GeSc2SeTe3 [No. 160] | vdW-DF2 | lowest optical-branch frequency at the BZ center (negative for an imaginary mode) 15.71 cm⁻¹
cubic Sr2Si [No. 225], (001) plane strained biaxially by +1.6% | vdW-DF-cx | V/N 37.0 Å^3/atom [lab value: unstrained Sr2Si (Pnma): volume 33.35 Å³/atom (diffraction)]
Mn3ZnC [No. 221], (110) plane strained biaxially by +2.4% | BLYP | magnetization M 1.43 μB/atom [lab value: unstrained Mn3ZnC (perovskite, Pm-3m): saturation moment per atom 0.6 μB]
HgAlSBr [P3m1] | vdW-DF3-opt2 (remark: doubtful) | m_e* 0.26 m₀
MgLa2HfO6 [No. 148] | WC | m_e* 2.36 m₀
Rb2CrBr4 [No. 139] | r²SCAN (remark: without LO-TO splitting) | highest phonon wavenumber at q = 0 (without LO–TO splitting) 216 cm⁻¹
Sc4SiGe3 [No. 8] | PBEsol | V/N 18.3 Å^3/atom
In2Sb2S3Te3 [No. 166] | optB88-vdW (remark: doubtful: it includes the strain energy of another functional's geometry) | formation energy -0.35 eV/atom
In3B3AlAs7 [No. 160] | PBEsol | mass per unit volume 5.288 g/cm³ | average nearest-neighbour interatomic distance 2.273 Å | unit cell dimension a 3.847 Å | length of lattice vector c 68.21 Å | mean bond length between the B site and its 4 nearest neighbours 2.241 Å
Zr2SnS3Se3 [No. 156] | LDA (remark: doubtful: the gap is so narrow that the bands may be crossed or inverted) | computed electronic band gap 0.09 eV
Ba4PI4Br [No. 12] | PET-OMat-S (machine-learned potential) | V/N 48.0 Å^3/atom
Rb3ClBr2 [No. 164] | PBEsol | B_0 15 GPa
Li2Hg2TeSe [No. 12] | r²SCAN (remark: doubtful) | average electronic part of the relative permittivity 7.792 | mean long-wavelength refractive index 2.792
Ti2Sn [P63/mmc], +3% biaxial strain in the (0001) plane | PET-OMat-S (machine-learned potential) | lowest optical-branch frequency at the BZ center (negative for an imaginary mode) 68.10 cm⁻¹
ZrAu4 [No. 87], at the lattice parameters of TiAu4 | r²SCAN | average nearest-neighbour interatomic distance 2.826 Å | mean bond length between the Zr site and its 12 nearest neighbours 2.876 Å
Sm6Zn2CuAl3 [Cmmm] | PET-OMat-S (machine-learned potential) | V/N 24.2 Å^3/atom
Ti4Pt4Sn3Si [No. 25], at the lattice parameters of Ti4Pt4Ge3Si | PBEsol | computed electronic band gap 0.90 eV
CuGaS2 [No. 9] | LDA | V/N 18.0 Å^3/atom [lab value: CuGaS2 (I-42d): volume 18.75 Å³/atom (diffraction)]
Sc2S3 [No. 71], at the lattice parameters of Sc2Se3 | PBEsol | lowest optical-branch frequency at the BZ center (negative for an imaginary mode) 90.61 cm⁻¹
Ca2Mg2SnGe [Imma] | r2SCAN+SOC | formation energy -0.62 eV/atom
As4S3O [P1], +3% biaxial strain in the (001) plane, other dimensions held | r2SCAN+D3(BJ) | lowest optical-branch frequency at the BZ center (negative for an imaginary mode) 56.50 cm⁻¹
Rb2NaInICl3 [Pm] | PET-MAD-S 1.6 (machine-learned potential) | V/N 35.2 Å^3/atom
Cs2KCl3 [P-3m1] | r²SCAN (remark: doubtful) | hole effective mass (harmonic mean over directions) 2.034 m₀
Sc2SeTe [R3m] | PET-OMat-S (machine-learned potential) | formation energy -1.30 eV/atom
ZrVAg [P4/nmm] | rev-vdW-DF2 | computed electronic band gap 0.00 eV
Mg2Cd2STe3 [No. 25] | rVV10+SOC | lowest optical-branch frequency at the BZ center (negative for an imaginary mode) 33.38 cm⁻¹
CsZnSbBr6 [No. 149] | PET-OMat-S (machine-learned potential) | V/N 40.6 Å^3/atom
Ga5P3As2 [No. 119], at the lattice parameters of In5P3As2 | HSE06 | computed lowest direct bandgap 0.204 eV [lab value: GaP0.6As0.4 (alloy, F-43m): smallest direct gap 2.16 eV (polycrystal, 1e+17 carriers per cm³, 300 K, electroreflectance)]
SnO [No. 29] | r2SCAN+rVV10 | V/N 19.0 Å^3/atom [lab value: SnO (P4/nmm): volume 18.13 Å³/atom (296 K, diffraction)]
CsMg2Zn2As3 [No. 47] | PBEsol+D3(BJ) | m_e* 0.29 m₀
FrNa2TaO4 [No. 121] | HSE06 | mass per unit volume 5.673 g/cm³ | average nearest-neighbour interatomic distance 2.142 Å | unit cell dimension a 6.062 Å | length of lattice vector c 8.187 Å | mean bond length between the Na site and its 4 nearest neighbours 2.433 Å
LaLuAg2O2 [No. 74] | rev-vdW-DF2 (remark: doubtful: it includes the strain energy of another functional's geometry) | enthalpy of mixing ΔH_mix from the P4/nmm end members LaAgO and LuAgO 10.88 meV/atom